Computed values

Task: estimate the PBE+D3(BJ) result for CdHgS2 (R3m).
Answer: atomic volume 26 Å^3/atom

Task: estimate the DFT (PBE) result for AgPdSn (I4/mmm, #139) (remark: doubtful: it includes the strain energy of another functional's geometry).
Answer: formation energy per atom -0.2 eV/atom

Q: What does MEAM (force field) give for MnFeCo2 (P2/m) (+2.4% biaxial strain in the (010) plane)?
A: The E_strained − E_unstrained is 12.53 meV per atom and the average of the two in-plane principal stresses (tension taken as positive) is 6.999 GPa.

Measurements on unstrained CsCl (Pm-3m) find a static permittivity of 6.95.
Q: What does DFT-LDA give for caesium chloride (Pm3̄m, #221) (-1.5% biaxial strain parallel to (110))?
A: The static εr is 7.

Experimentally, unstrained CuInO2 (R-3m) has a volume of 13.60 Å³/atom (diffraction).
Task: estimate the DFT (PBEsol) result for 2H-copper indium oxide (P6₃/mmc, #194) (+1.6% biaxial strain parallel to (112̄0)).
Answer: atomic volume 14 Å^3/atom

Task: estimate the r2SCAN meta-GGA result for CsRbTiCl₆ (F4̄3m, #216) (remark: doubtful).
Answer: direction-averaged hole mass mh (harmonic mean) 2.189 mₑ

Q: What does HSE06@PBE give for GaAl₂Sb₃ (Cc, #9)?
A: The computed electronic band gap is 1.5 eV.

Task: estimate the PET-OMat-S (machine-learned potential) result for ZrNbN₂ (P4/mmm, #123) (-3% [110] uniaxial strain).
Answer: frequency of the lowest Γ-point optical mode (negative values denote imaginary frequencies) -88.66 cm-1

Task: estimate the DFT (PBE) result for MgCdSn₂O₆ (R3, #146).
Answer: atomic volume 13 Å^3/atom

Q: What does MACE-MPA-0 (machine-learned potential) give for CrFeCN (P3m1, #156) (-2.4% biaxial strain parallel to (0001)) (remark: doubtful)?
A: The atomic volume is 9 Å^3/atom.

Q: What does r2SCAN meta-GGA give for Heusler ZrCo2Sn (Fm-3m)?
A: The bulk modulus B is 161 GPa.

Q: What does DFT (PBEsol) give for Sr₂LaNbO₆ (Pmm2, #25) (biaxially strained by +3% in the (001) plane, cell otherwise fixed)?
A: The E_strained − E_unstrained is 13.80 meV per atom and the average of the two in-plane principal stresses (tension taken as positive) is 4.021 GPa.

Task: estimate the r2SCAN+D4 result for AlB₃N₄ (Imm2, #44) (under 4.5 GPa).
Answer: computed minimum direct energy gap 3.156 eV

Task: estimate the DFT-LDA result for V2CN (P4/mmm) (-0.8% biaxial strain in the (110) plane).
Answer: DOS near EF (about ±0.2 eV) 0.602 states/eV per atom, average band velocity magnitude at EF 4.873 10⁵ m/s, E_strained − E_unstrained 2.616 meV per atom and average of the two in-plane principal stresses (tension taken as positive) -6.926 GPa

Task: estimate the DFT (PBE) result for ordered In₀.₅Ga₀.₅Sb (Pmmn, #59) (under 8 GPa).
Answer: DOS near EF (about ±0.2 eV) 0.407 states/eV per atom

Q: What does PBE0 give for ordered Mg₀.₂Zn₀.₈S (R3m, #160) (-3.6% [112̄0] uniaxial strain)?
A: The computed minimum direct energy gap is 4.032 eV.

Q: What does DFT-LDA give for IrPdSi₂ (Pmn2₁, #31) (remark: doubtful: it includes the strain energy of another functional's geometry)?
A: The formation energy per atom is -0.7 eV/atom.

Q: What does DFT (PBE) give for LiAuTe (Fddd, #70) (-1.5% [010] uniaxial strain)?
A: The lattice parameter along the a axis is 10.15 Å, the unit-cell parameter b is 10.63 Å, the c is 11.97 Å, the density ρ is 6.822 g/cm³, the average nearest-neighbour interatomic distance is 2.687 Å and the shortest Te–neighbor distance in the first coordination shell is 2.607 Å.

Task: estimate the r2SCAN meta-GGA result for ordered Cs₀.₅Li₁.₅S (P3̄m1, #164) (biaxially strained by +2% in the (0001) plane, cell otherwise fixed).
Answer: electron band mass 0.45 mₑ

Task: estimate the DFT (PBEsol) result for Rb₆ClBr₅ (C2/m, #12) (+0.5% biaxial strain parallel to (100)).
Answer: atomic volume 33 Å^3/atom

Task: estimate the PET-OMat-S (machine-learned potential) result for FeCoNi₂ (R3̄m, #166) (remark: without LO-TO splitting).
Answer: highest phonon wavenumber at q = 0 (without LO–TO splitting) 284 cm-1

Q: What does LAK give for ordered Hf₀.₇₅Zr₀.₂₅O₂ (P4̄m2, #115)?
A: The computed minimum direct energy gap is 5.067 eV.

Q: What does DFT (PBE) give for PbCdSe₂ (I4/mcm, #140) (with the lattice vectors of PbCdTe₂) (remark: doubtful: the gap is so narrow that the bands may be crossed or inverted)?
A: The computed electronic band gap is 0.1 eV.

Q: What does vdW-DF give for rhombohedral Bi (R-3m) (-1.5% biaxial strain in the (0001) plane, other dimensions held)?
A: The DOS near EF (about ±0.2 eV) is 0.112 states/eV per atom, the E_strained − E_unstrained is 4.335 meV per atom and the average of the two in-plane principal stresses (tension taken as positive) is -1.173 GPa.